First-principles data

compound; space group; functional; volume per atom [A^3/atom]; experimental value
LaAlO3 (LAO); Imma; MACE-MPA-0 (machine-learned potential); 11.2; LaAlO3 (Pm-3m): volume 11.11 Å³/atom (diffraction)